hcp technetium, (0001) surface plane, 13.2 Å thin film by DFT (PBEsol) -> surface energy σ 2.57 J m⁻²
Zr2SnPtS8 in C2/m, sheet, 2 layers by PBE+D3(BJ) -> average nearest-neighbor distance 2.466 Å, thickness between the outermost atoms 8.673 Å, average interlayer spacing 5.632 Å
CoNi2Si6 in Immm, (001) surface plane, 22.7 Å thin film by DFT (PBE) -> WF 4.80 eV
Li2GeO3 (lithium metagermanate) in Cmc2_1, (100) surface plane, 14.4 Å thin film by DFT (PBE) -> EA 2.35 eV
W2MoSi6 in C222 by HSE03 -> calculated energy band gap 0.21 eV
LaY3Se4 in Pm-3m by DFT-LDA -> N(E) within ~0.4 eV of EF 0.528 states/eV per atom
w-BN in P63mc, (11-20) surface, 7.7 Å film by HSE06@PBE -> calculated minimum direct energy gap 5.752 eV [lab value: BN (hexagonal (layered), P63/mmc): smallest direct gap = 6.42 eV (film, 300 K, photocurrent excitation spectroscopy)]
TaNb2Ru9 in P-3m1 by DFT (PBEsol) -> N(E) within ~0.4 eV of EF 1.099 states/eV per atom
D022 TaPd3 in I4/mmm, (100) surface, 3.9 Å film by DFT (PBE) -> WF 4.89 eV
Ta3NbN4O4 in Cm, neutral O vacancy (site 4 of 4), 36-atom supercell, elemental reference states by MACE-MPA-0 (machine-learned potential) -> defect formation enthalpy ΔHf 5.13 eV
LaYO3 (lanthanum yttrium oxide) in P3m1, (11-20) surface plane, 7.6 Å thin film by DFT-LDA -> EA 1.60 eV
Nb4TiN5 in I4/mmm, Ta incorporated on the Nb sublattice (site 1 of 2), 1 of 20 replaced by DFT (r2SCAN) -> cell length a 3.090 Å, lattice parameter c 22.05 Å, average distance from the dopant site to its 6 nearest neighbors 2.135 Å, ΔV/V (per-atom volumes) 0.173 %
CrZn2Te3 in Imm2, (010) surface plane, 13.2 Å thin film by SevenNet-0 (machine-learned potential) -> surface energy σ 0.15 J m⁻²
InGa2Al3N6 in P1, Si incorporated on the Ga sublattice (site 2 of 2), 1 of 4 replaced by LAK (remark: doubtful: it includes the strain energy of another functional's geometry) -> substitutional energy 0.63 eV
Sc2CuAg in Fm-3m by DFT (PBE) -> theoretical density 5.766 g/cm3, average nearest-neighbor distance 2.902 Å, cell length a 6.702 Å, mean separation ⟨d⟩ between silver and its 8 closest neighbors 2.902 Å, mean separation ⟨d⟩ between copper and its 8 closest neighbors 2.902 Å
Sb2Te3 (antimony telluride) in Immm, (100) surface plane, 6.5 Å thin film by MACE-MPA-0 (machine-learned potential) -> surface energy σ 0.24 J m⁻²
K4NaCl5 in C2/m, (100) surface, 12.8 Å film by DFT-LDA -> surface energy σ 0.53 J m⁻²
SnGeSi4 in Imm2 by DFT (PBEsol) -> cell length a 3.997 Å, b-axis lattice constant 4.003 Å, lattice parameter c 17.00 Å, theoretical density 3.709 g/cm3, average nearest-neighbor distance 2.424 Å, closest contact distance among atoms other than hydrogen 2.385 Å
SnSSe in P3m1, sheet, 1-layer by DFT-LDA (remark: doubtful) -> EA 5.24 eV
NbMoS4 in P-6m2, Sc substituting for Nb, 1 in 4 by PW91 -> N(E) within ~0.4 eV of EF 0.274 states/eV per atom
CoPtAl2 in P4/mmm, Pd incorporated on the Pt sublattice, Pd doping level: 12.5% by DFT (PBE) -> N(E) within ~0.4 eV of EF 0.392 states/eV per atom, spin polarization ratio near the Fermi energy 6.26 %, total magnetic moment per cell 6.14 Bohr magnetons, largest single-site spin moment (m_max) 0.796 Bohr magnetons
Hf4C3N in R-3m, neutral C vacancy (site 1 of 2), 32-atom simulation cell by DFT (PBE) -> N(E) within ~0.4 eV of EF 0.201 states/eV per atom
Cd2SeTe in R3m, (11-20) surface, 6.8 Å film by DFT (PBE) -> ionisation energy 5.45 eV
LiBeAs, (100) film, ca. 9 Å thick, in the ordered crystal's own setting, outermost Li sites occupied by Ag by DFT (PBE) -> ionisation energy 4.47 eV